We ran r²SCAN on Pb₅HfMn₄O₁₅ (Cmm2) and found that its largest spin moment on one atom is 3.050 μB.
When LiNbO3-type LiTaO₃ (uniaxially strained by +1% along [112̄0]) is calculated with GGA-PBEsol, the lattice constant c is 13.74 Å, the density is 7.397 g/cm³, the mean distance to the nearest neighbour is 1.947 Å, the shortest distance from O to its first shell of neighbours is 1.921 Å, the longest distance from O to its first shell of neighbours is 2.303 Å and the mean transverse strain is -0.192 %. In the lab, unstrained LiTaO3 (R3c) shows a = 5.154, c = 13.783 Å (single crystal) and a density of 7.456 g/cm³ (single crystal, congruent composition).
We ran r2SCAN+D3(BJ) on Sn₂S₃Se (P3m1) ((0001) in-plane biaxial strain of +1%, no out-of-plane cell relaxation) and found that its computed smallest direct gap is 1.372 eV.
We ran GGA-PBE on a sheet of CrMoO6 (remark: doubtful) and found that its mean distance to the nearest neighbour is 1.706 Å, its height between the outermost atoms is 6.090 Å, its lattice constant a is 3.534 Å, its lattice constant b is 4.099 Å and its mean distance from the Cr site to its 5 nearest neighbours is 1.842 Å.
When Co₃Cu₃Sb₂ (P4mm) is calculated with PET-OMat-S (machine-learned potential), the elastic constant C44 is 50.01 GPa.
When PtAu (R-3m) (-1.6% biaxial strain in the (0001) plane) is calculated with GGA-PBEsol, the lattice constant a is 2.772 Å, the lattice constant c is 14.34 Å, the density is 20.47 g/cm³, the mean distance to the nearest neighbour is 2.772 Å, the shortest distance from Au to its first shell of neighbours is 2.772 Å and the longest distance from Au to its first shell of neighbours is 2.876 Å.
When a sheet of CrCl3 is calculated with GGA-PBE (remark: without LO-TO splitting), the highest zone-center phonon frequency is 366 cm⁻¹.
When ZnSiN₂ (R3m) (keeping the ZnGeN₂ lattice) is calculated with GGA-PBEsol, the computed band gap is 0.25 eV.
When rutile MgF2 (P42/mnm) (+1% biaxial strain in the (001) plane) is calculated with PET-MAD-S 1.6+D3(BJ) (machine-learned potential), the energy relative to the unstrained cell is 1.363 meV/atom and the mean in-plane stress, positive in tension is 2.006 GPa.
We ran HSE on Ge6SSe3Te2 (C2/m) (at 3 GPa) and found that its computed smallest direct gap is 0.177 eV.
When GaAl₅As₆ (Cm) (uniaxially strained by +1% along [100]) is calculated with GFN1-xTB (tight binding), the volume is 22.1 Å³ per atom.
When ScGe₂TaO₆ (Amm2) is calculated with r²SCAN, the volume is 13.4 Å³ per atom.
We ran LDA on ZnO (P4/mmm) ((001) in-plane biaxial strain of -2.4%) (remark: doubtful) and found that its mean in-plane stress, positive in tension is -16.92 GPa.
We ran GGA-PBEsol on CoCu₃ (Pmmm) ((001) in-plane biaxial strain of +1%) and found that its net magnetic moment is 0.37 μB per atom.
When LuAuGe (P6₃mc) (uniaxially strained by +1% along [0001]) is calculated with SCAN, the volume is 19.4 Å³ per atom. As measured, unstrained LuAuGe (P63mc) has a volume of 19.68 Å³/atom (diffraction).
When V4AlN3 (P63/mmc) is calculated with GGA-PBEsol, the density of states within about 0.4 eV of the Fermi level is 0.723 states/eV per atom.
We ran r²SCAN on BaZrO₂Se (P4/mmm) (at 5 GPa) (remark: without LO-TO splitting) and found that its highest zone-center phonon frequency is 360 cm⁻¹.
We ran LDA on TiFeO₃ (R3c) ((0001) in-plane biaxial strain of +1.5%) (remark: doubtful) and found that its density of states within about 0.2 eV of the Fermi level is 0.415 states/eV per atom and its spin polarisation near the Fermi level is -100 %.
We ran PBE+D3(BJ) on AgCuS2 (P21/c) (+0.75% biaxial strain in the (001) plane) and found that its density of states within about 0.2 eV of the Fermi level is 0.393 states/eV per atom.
We ran GGA-PBE on Pb₂ZrNbO₆ (I4mm) and found that its density is 8.059 g/cm³, its mean distance to the nearest neighbour is 2.150 Å, its lattice constant a is 5.879 Å, its lattice constant c is 8.281 Å and its mean distance from the Nb site to its 5 nearest neighbours is 2.027 Å.
We ran GGA-PBEsol on Pd2Ge (P63/mmc) and found that its density of states within about 0.2 eV of the Fermi level is 0.563 states/eV per atom.
When LaFeO₃ (R3̄c) (spins antiparallel between neighbouring (0001) planes) is calculated with LDA, the largest spin moment on one atom is 3.839 μB. Measurements on LaFeO3 (Pnma) find an ordered moment of 4.4 μB (for Fe, at 110 K, by neutron diffraction, on a polycrystal).
We ran GGA-PBEsol on HfZr3Si4 (Pm) (+2.4% shear strain between [100] and [010]) and found that its computed band gap is 0.00 eV.
We ran GGA-PBEsol on LaYCo₄Au₄As₄ (Pm) (uniaxially strained by -1% along [100]) and found that its lattice constant a is 7.426 Å, its lattice constant b is 3.765 Å, its lattice constant c is 8.403 Å, its density is 11.02 g/cm³, its mean distance to the nearest neighbour is 2.494 Å and its shortest distance from La to its first shell of neighbours is 2.999 Å.